First-principles data

| Crystal | Space group | Case | Method | Result | expt. |
|---|---|---|---|---|---|
| 2H epsilon-GaSe | - | - | r2SCAN+rVV10 | ΔE<sub>f</sub> -0.68 eV per atom | formation enthalpy = -159 kJ/mol (298 K) |
| ZrCuSi<sub>2</sub>(001) surface | No. 129 | terminated by 2 Cu over Si | r²SCAN | WF 4.59 eV | - |